Computed values

With r²SCAN+U, we obtain for K3Ni2PaO6 in C2/m a volume per atom of 13.8 Å³ per atom. Calculations on ScRhSi$_{2}$ in Pnma with r2SCAN yield a volume per atom of 15.1 Å³ per atom. In experiments on ScRhSi2 (Pnma), the volume is 15.06 Å³/atom (diffraction). Calculations on KMgH$_{2}$F in P4/mmm with r2SCAN yield a volume per atom of 12.7 Å³ per atom. Calculations on La3AuN (lanthanum gold nitride) in Ima2 with r²SCAN+rVV10 yield a volume per atom of 25.4 Å³ per atom. With r2SCAN, we obtain for Mg2RuGa6 in P-3m1 a volume per atom of 17.1 Å³ per atom. With r²SCAN+rVV10, we obtain for BaAu$_{6}$Bi$_{2}$ in Immm a volume per atom of 24.6 Å³ per atom. With r2SCAN, we obtain for CsCuPu$_{2}$S$_{4}$ in Cmcm a volume per atom of 25.5 Å³ per atom. With r²SCAN+rVV10, we obtain for Cs$_{2}$RbNpCl$_{6}$ in P2$_{1}$/c a volume per atom of 36.6 Å³ per atom. Calculations on Ca$_{2}$Pd$_{5}$Zn$_{12}$ in R$\bar{3}$m with r2SCAN yield a volume per atom of 16.3 Å³ per atom. With r²SCAN+U, we obtain for Rb2MnVF6 in Fm-3m a volume per atom of 14.9 Å³ per atom. Calculations on HfFeB4 in Pbam with r2SCAN yield a volume per atom of 8.6 Å³ per atom. Calculations on CeU2O6 in Immm with r²SCAN+U yield a volume per atom of 13.6 Å³ per atom.